ordered Cd0.2Zn0.8Se (space group I-4m2)
functional: HSE06
calculated band-gap energy: 2.01 eV
observed: Cd0.2Zn0.8Se (alloy, zincblende, F-43m): band gap 2.37 eV (film, 300 K, spectroscopic ellipsometry)